SbSI (antimony sulfoiodide) [Pnma]
functional: PBE+D3(BJ)
theoretical band-gap energy: 1.6 eV
experimental value: band gap = 1.88 eV

ScSbSeSTe, isolated sheet
functional: HSE06
remark: doubtful
ionization potential (IP): 6.5 eV

lautite (CuAsS) [Pnma], (001) surface, 10.9 Å film
functional: LDA
remark: doubtful: it includes the strain energy of another functional's geometry
E_surf: 1.2 J m-2

SnTiF8 [Cmmm]
functional: vdW-DF-cx
heat of formation: -2.9 eV/atom